Simulation summary

At the evGW0 level, Li2PbGeS4 (I-42m) (on the r2SCAN structure) shows a computed least direct gap of 3.69 eV.
According to PBE0, spinel ZnGa2O4 (Fd-3m) has an elastic constant C33 of 273 GPa, an elastic constant C44 of 121 GPa and an elastic constant C66 of 121 GPa.
According to optB88-vdW, L12 PbPd3 has a volume of 17.4 Å³ per atom. Experimentally, it has a volume of 16.16 Å³/atom (diffraction).
According to SCAN, klockmannite CuSe has an energy of formation of -0.15 eV per atom. In the lab, it shows a formation enthalpy of -39.6 kJ/mol, or -0.205 eV per atom (at 298 K, by calorimetry).
At the r²SCANh level, ErCl3 (C2/m, no. 12) shows a lattice constant a of 6.823 Å, a lattice constant b of 11.785 Å, a lattice constant c of 6.581 Å and a cell angle β of 109.66 degrees.
According to DFT-HSE06, CsYTe3O8 (R-3) has an energy of formation of -1.68 eV per atom.
According to DFT-HSE06, K3B6O10Br (R3m) (on the r2SCAN structure) has a computed band gap of 6.64 eV.
According to r²SCAN0, AuAgTe4 (P2/c, no. 13) has an energy of formation of -0.12 eV per atom.
According to revTPSS, rock-salt MgS (Fm-3m, no. 225) has a volume of 17.7 Å³ per atom. Measurements on it find a volume of 17.61 Å³/atom (diffraction).
According to AM05, 1T-VSe2 (remark: it relaxed far from the starting structure; from a calculation that gave no moduli) has an elastic constant C11 of 108 GPa, an elastic constant C12 of 17.2 GPa, an elastic constant C13 of -0.2 GPa, an elastic constant C33 of -0.6 GPa, an elastic constant C44 of 0.3 GPa and an elastic constant C66 of 45.5 GPa.
At the r²SCANh level, Bi3O4Cl (C2/c, no. 15) shows an energy of formation of -1.32 eV per atom.
According to RPBE, 9R-RuBaO3 has an energy of formation of -1.64 eV per atom.